Computed values

Compound & Symmetry & System & Functional & Computed E_gap [eV] & measured \\
\hline
ThMgAs2 & #166 & - & DFT (r2SCAN) & 0.67 & - \\
Na2ReNCl4 & #44 & - & hybrid DFT (HSE06) & 2.12 & - \\
LiInO2 & #141 & - & hybrid DFT (HSE06) & 3.40 & optical gap = 4.0 eV (from a Tauc plot, at an unstated temperature, by diffuse reflectance, on a powder) \\
SnF2 & #129 & - & hybrid DFT (HSE06) & 3.61 & - \\
ZnGaBS4 & I-4 & - & hybrid DFT (HSE06) & 3.75 & - \\
La4Pd12Sb & Im-3m & no spin & DFT (r2SCAN) & 0.00 & - \\
CoAlV2O8 & Pm & - & DFT (PBE) & 0.00 & - \\
2H-SnS2 & #164 & - & HSE06+D3 & 2.19 & band gap = 2.28 eV (single crystal, p-type, halogen-free vapor transport, 5% excess sulfur) \\
NbO2F & #123 & - & hybrid DFT (HSE06) & 2.38 & NbO2F (alloy, Pm-3m): band gap = 3.1 eV (diffuse reflectance) \\
KWOF5 & #8 & - & hybrid DFT (HSE06) & 5.94 & - \\
Pt3Al & #167 & - & DFT (r2SCAN) & 0.00 & - \\
W(PO4)N & Cmc21 & - & TASK & 2.21 & - \\
Si(OH)2F2 & #14 & - & hybrid DFT (HSE06) & 8.60 & - \\
K2BeZnAs2 & #59 & - & hybrid DFT (HSE06) & 1.54 & - \\
PbBi2O6 & #162 & - & hybrid DFT (HSE06) & 1.25 & optical gap = 1.92 eV (PbSb2O6 type, diffuse reflectance) \\
spinel CuRh2S4 & #227 & - & DFT (r2SCAN) & 0.00 & band gap = 0 eV (a metal, no gap) \\
Au4O(SO4) & #81 & - & hybrid DFT (HSE06) & 3.20 & - \\
La2EuAl2O7 & #139 & - & DFT (r2SCAN) & 0.00 & - \\
AgHF2 & #123 & - & hybrid DFT (HSE06) & 3.48 & - \\
InSn2Br5 & I4/mcm & - & DFT (r2SCAN) & 2.51 & - \\
LuAg3Sc2S6 & #162 & - & r²SCAN+rVV10 & 1.33 & - \\
cubic Sr2MgWO6 & - & - & hybrid DFT (HSE06) & 4.34 & Sr2MgWO6 (I4/m): optical gap = 3.6 eV (onset of absorption, approximate) \\
Rb2As3 & #69 & - & DFT (r2SCAN) & 0.65 & - \\
Mg2GaBi2 & #164 & - & DFT (PBEsol) & 0.00 & - \\
WH2 & #225 & - & DFT (r2SCAN) & 0.00 & - \\
Rb3OCl & #167 & - & hybrid DFT (HSE06) & 1.82 & - \\
Y2Hg3Pb3 & #47 & - & DFT (r2SCAN) & 0.00 & - \\
Sr3O(O2)2 & #12 & - & DD-r²SCANH with spin-orbit coupling & 6.50 & - \\
FeTiS & #216 & - & DFT (r2SCAN) & 1.41 & - \\
alumotantite (AlTaO4) & - & - & GW (G0W0@r²SCAN) & 5.49 & - \\
SnNb2O6 & #146 & - & hybrid DFT (HSE06) & 3.23 & SnNb2O6 (C2/c): band gap = 2.4 eV \\
K2Hg2I & #194 & - & r²SCAN+rVV10 & 0.00 & - \\